## Hf6TaNbC8 (C2/m), -1.5% biaxial strain in the (001) plane
r²SCAN results
remark: doubtful
energy relative to the unstrained cell: 10.80 meV/atom

## Pb<sub>4</sub>Sn<sub>3</sub>Te<sub>7</sub> (C2/m)
GGA-PBE results
lattice constant a: 20.03 Å
lattice constant b: 4.597 Å
lattice constant c: 11.27 Å
density: 7.176 g/cm³
mean distance to the nearest neighbour: 3.230 Å
β of the conventional cell: 112.0 °

## B<sub>3</sub>SbAs<sub>2</sub> (Imm2)
r²SCAN results
density: 5.571 g/cm³
mean distance to the nearest neighbour: 2.099 Å
lattice constant a: 3.494 Å
lattice constant b: 10.48 Å
lattice constant c: 4.949 Å
mean distance from the Sb site to its 4 nearest neighbours: 2.248 Å

## ordered In<sub>0.5</sub>Ga<sub>0.5</sub>Sb<sub>0.25</sub>P<sub>0.75</sub> (Cmm2)
GGA-PBE results
lattice constant a: 8.287 Å
lattice constant b: 8.370 Å
lattice constant c: 5.948 Å
density: 4.699 g/cm³
mean distance to the nearest neighbour: 2.502 Å
shortest distance from P to its first shell of neighbours: 2.437 Å

## Ni<sub>2</sub>Al (P-3m1)
LDA results
density of states within about 0.2 eV of the Fermi level: 0.558 states/eV per atom

## AlC (P6<sub>3</sub>/mmc)
r²SCAN results
volume: 11.3 Å³ per atom

## CaTi<sub>4</sub>S<sub>8</sub> (R-3m), +1% uniaxial strain along [11-20]
GGA-PBE results
density of states within about 0.4 eV of the Fermi level: 0.472 states/eV per atom
energy relative to the unstrained cell: 0.686 meV/atom
uniaxial stress, positive in tension: 1.119 GPa

## rhombohedral ScCuO<sub>2</sub>, +2.4% uniaxial strain along [0001], other dimensions held
GGA-PBE results
calculated smallest direct gap: 2.207 eV
experiment: unstrained ScCuO2 (3-layer polytype, R-3m): optical gap = 3.88 eV (powder, UV-vis absorption spectra)